DFT results

Crystal; Symmetry; Case; Theory; Remark; Maximum zone-center phonon frequency (no LO-TO splitting) [cm-1]; experiment
fluorite-type LuH2; Fm-3m; +1% biaxial strain in the (111) plane; GGA-PBEsol; without LO-TO splitting; 1196; unstrained LuH2 (Fm-3m): highest zone-centre phonon 1200 cm⁻¹ (powder, Raman spectroscopy)